compound & space group & case & functional & remark & calculated bandgap energy [eV] & lab value \\
\hline
Ag$_4$Zn$_3$ (100) surface & I4/mmm, #139 & 4.6 Å thick layer & HISS & - & 0.0 & - \\
double perovskite La2NiRuO6(010) surface & - & 5.6 Å film & HSE06 & doubtful: the run may have ended in a false, metastable or unconverged electronic or spin state & 2.2 & - \\
Ca5ZnIn4 & - & (110) film, about 8 Å thick, with Al for the outermost In & HSE06 & - & 0.0 & - \\
CoGe & Pnma & (001) surface, 9.1 Å film & HISS & - & 0.0 & bulk CoGe (P213): band gap 0 eV (metallic, no gap) \\
Sc$_6$BiSe$_3$ & P2$_1$/m, #11 & - & HSE06 & - & 0.0 & - \\
Ti4VGa5 & P4/mmm & (110) surface, 3.9 Å film & HSE06 & - & 0.0 & - \\
Hf$_4$RuZn$_3$ (110) surface & P4/mmm, #123 & 9.2 Å thick layer & HSE06 & - & 0.0 & - \\
Cd3ZnS4 & R3m & (11-20) surface, 10.1 Å film & HISS & - & 3.2 & - \\
Na3HCl2 & P-3m1 & - & HSEsol & - & 5.1 & - \\
FeCo5Pd & R3m & (11-20) surface, 3.8 Å film & PBEsol & - & 0.0 & - \\
ScCu2Si & Cmcm & (001) surface, 12.6 Å film & r2SCAN & - & 0.0 & - \\
ferropseudobrookite (FeTi$_2$O$_5$) & - & (001) surface plane, 5.0 Å thick layer & HISS & - & 3.8 & - \\
La5AuSn2 & Pbam & (100) surface, 12.1 Å film & HSE06 & - & 0.0 & - \\
Fe$_3$PtNi$_2$ (100) surface & Cmmm, #65 & 5.4 Å thick layer & LDA & - & 0.0 & - \\
SrFeO$_2$Cl (010) surface & C2/m, #12 & 7.8 Å thick layer & HSE06 & not the ground state & 2.9 & - \\
Mn$_2$Te$_3$ & P6$_3$/mcm, #193 & - & PBEsol+DMFT & - & 0.0 & - \\
Ni$_2$CuAl$_5$ (11$\bar{2}$0) surface & R3m, #160 & 5.6 Å thick layer & HSE03 & - & 0.0 & - \\
Mn3Ga2Al2 & - & (100) film, about 8 Å thick (on the ordered crystal's own axes), with Tl for the outermost Al & HSE06 & - & 0.0 & - \\
Cs$_2$PtF$_4$Cl$_2$ (100) surface & I4/mmm, #139 & 3.5 Å thick layer & MGGAC & - & 3.3 & - \\
Zr$_2$IrP (001) surface & P2$_1$/m, #11 & 7.1 Å thick layer & HSE06 & - & 0.0 & - \\
Al$_3$PAs$_2$ & C2, #5 & - & r²SCAN+rVV10 & - & 1.6 & - \\
CdZn3Te4 & Cm & (010) surface, 8.7 Å film & r2SCAN & - & 2.2 & - \\
TiMnIrZn (110) surface & F$\bar{4}$3m, #216 & 4.2 Å thick layer & PBEsol+SOC & doubtful & 0.0 & - \\
KLiS & - & (100) surface slab, ca. 13 Å thick, outermost potassium exchanged for rubidium & HISS+SOC & - & 3.6 & - \\